Calculated properties

With DFT (LDA), we obtain for stannane (SnH4) (space group C2/c, monoclinic) (at 3 gigapascals) (remark: doubtful: it relaxed to a cell whose proportions differ from the given one's by over 8%; without LO-TO splitting) a highest zone-center phonon of 1904 cm-1.

Calculations on PbSb2O6-type CaSb2O6 (space group P-31m) (-1.5% biaxial strain in the (0001) plane) with DFT-PBEsol yield a volume of 13.3 Å³/atom. As measured, unstrained CaSb2O6 (P-31m) has a volume of 13.27 Å³/atom (294 K, diffraction).

With DFT-HSE06, we obtain for cristobalite-type germania (space group P41212, tetragonal) ([100] axis strained uniaxially by +0.75%) a volume of 15.7 Å³/atom. In experiments on unstrained GeO2 (P42/mnm), the volume is 9.20 Å³/atom (diffraction).

Calculations on HfTaInAl (space group P4mm, tetragonal) with DFT-HSE06 yield an elastic constant C33 of 210.4 GPa, an elastic constant C44 of 93.84 GPa, a Poisson's ratio (Hill average) of 0.270, a longitudinal speed of sound in a polycrystal of 4.533 km/s, a transverse speed of sound in a polycrystal of 2.543 km/s and an elastic Debye temperature of 316.4 K.

Calculations on NaZnSO4F (space group C2/c, monoclinic) with DFT-r2SCAN yield a lowest optical phonon at the zone centre (negative if imaginary) of 22.47 cm⁻¹.

Calculations on WPd2 (space group Immm, orthorhombic) (at the lattice parameters of NbPd2) with DFT-PBEsol yield a density of states within about 0.2 eV of the Fermi level of 0.579 states/eV per atom and a mean Fermi velocity of 4.787 10⁵ m/s.

Calculations on Ti4GaAlN2 (space group P-6m2) with DFT-HSE06 yield a formation energy of -1.29 eV/atom.

Calculations on ordered Sc0.5Al0.5N (space group Pmmn, orthorhombic) ([100] axis strained uniaxially by -1.5%) with rSCAN yield a volume of 9.8 Å³/atom.